Simulation summary

crystal	space group	system	functional	remark	result	expt.
α-SnS	Pnma	-	r2SCAN+rVV10	-	bulk modulus 32 GPa	bulk modulus 36.6 GPa (synchrotron powder XRD under pressure)
orthorhombic KThCuPo3(0 1 0)	Cmcm	-	r2SCAN+rVV10	may be polar	specific surface energy 0.55 J m⁻²	-
Sc2GaN	P63/mmc	-	r²SCAN	-	modulus of rigidity (G) 82 GPa; Young's modulus (Y) 199 GPa	-
monoclinic ReGe2	C2/m	-	LDA	-	bulk modulus 183 GPa	-
orthorhombic BiB3O6	-	-	r²SCAN	-	bulk modulus 149 GPa	BiB3O6 (C2): bulk modulus 38 GPa (high-pressure powder XRD)
monoclinic AuVO4	C2/c	-	r²SCAN	-	volume 12.4 Å³ per atom	-
Tc2CoRu	Cmcm	-	r²SCAN	-	bulk modulus 324 GPa	-
orthorhombic Li5BiMgSn5O16	C2221	-	r²SCAN	-	density 5.56 g/cm³; energy relative to competing phases 11 meV/atom; cohesive energy of the solid 4.56 eV per atom	-
rhombohedral Rh5Ge3	R-3m	-	r²SCAN	-	density 10.04 g/cm³; energy relative to competing phases 17 meV/atom; cohesive energy of the solid 5.34 eV per atom; density of states at the Fermi level 0.40 per eV per atom	Rh5Ge3 (orthorhombic, Pbam): density 11 g/cm³ (X-ray)
Ga4SbAs3	P-43m	-	r2SCAN+rVV10	-	volume 23.9 Å³ per atom	-
rhombohedral BiMg2AlO6	R3	-	HSE06	-	calculated band gap E_g 3.50 eV	-
rhombohedral GeSbTe2I	R-3m	-	r²SCAN	-	volume 33.8 Å³ per atom	-
cubic VCoAs	F-43m	elements: metals	r²SCAN	another defect is cheaper	lowest antisite pair formation energy 1.19 eV	-
tetragonal Mg27Cd8SnTe36	P-4m2	-	r2SCAN, without spin-orbit coupling, over all directions	-	electron effective mass 0.23 m0	-
cubic ordered Hg0.5Zn0.5In2Se4	F-43m	-	r2SCAN+rVV10	-	density 6.30 g/cm³; energy relative to competing phases 23 meV/atom; cohesive energy of the solid 3.11 eV per atom	-
monoclinic CsGaTeS	C2/c	-	r²SCAN	-	volume 35.0 Å³ per atom	-
orthorhombic Sr5GaO2	Cmmm	-	r²SCAN	-	largest atomic magnetic moment 0.18 Bohr magnetons; μ_0M 0.00 T; abs(P(E_F)) 0.00 %; E(lowest non-FM order) − E(FM) -89 meV per magnetic atom	-
triclinic Na12Nb4O15(O2)	P1	-	r²SCAN	-	bulk modulus 62 GPa	-
monoclinic SrGd7Sc8HO15	Cm	-	r²SCAN	the magnetic order is undecided	net magnetic moment μ 0.22 μB/atom	-
hexagonal Ho3CuSiSe7(10-10)	P63	-	r²SCAN	4f levels left out	ionization potential 5.58 eV	-
Pb3O4	P42/mbc	face: (0 0 1)	r²SCAN	-	area fraction of {001} facets in the Wulff shape 0.0 %	-
cubic ordered Sr0.75Ca0.25O	Pm-3m	-	r2SCAN+rVV10	-	formation energy from the elements -3.07 eV per atom	-
monoclinic HfGe7O16(1 0 0)	P2	-	r²SCAN	-	specific surface energy 1.14 J m⁻²	-
tetragonal LiBe2InTe4	I-4	Na-for-Be substitution	the study of a defect (r2SCAN, against HSE06's band edges)	-	formation energy of the defect with the Fermi level at mid-gap, under growth conditions that favour it 0.87 eV	-
rhombohedral TlSnF3	R3c	-	r²SCAN	-	electronic contribution to the dielectric constant from r2SCAN 3.30	-
trigonal Sr2OF2(0001)	P-3m1	-	r²SCAN	-	specific surface energy 0.35 J m⁻²	-
CuHgBeAlTe4	P2221	interstitial H	the study of a defect (r2SCAN+rVV10, against HSE06's band edges)	-	formation energy of the defect with the Fermi level at mid-gap, under growth conditions that favour it 1.23 eV	-
AgInZrF8	P-1	(001) surface	r²SCAN	may be polar	specific surface energy 0.80 J m⁻²	-
monoclinic NaLiCdGeO4	Pc	-	r²SCAN	-	calculated lowest direct bandgap 2.86 eV	-
MgCdZn2Be4Te8	P1	-	HSE06	-	calculated band gap E_g 2.76 eV	-
orthorhombic La2Al9	Cmcm	-	r²SCAN	-	root-mean-square Fermi speed ⟨v_F²⟩^(1/2) 4.41 10⁵ m/s; ħω_p,a 3.84 eV; ħω_p,b 3.03 eV; intraband plasma frequency for c-axis polarisation 4.10 eV	-
HfTi3GeSi7	P-1	-	r²SCAN	-	volume 14.7 Å³ per atom	-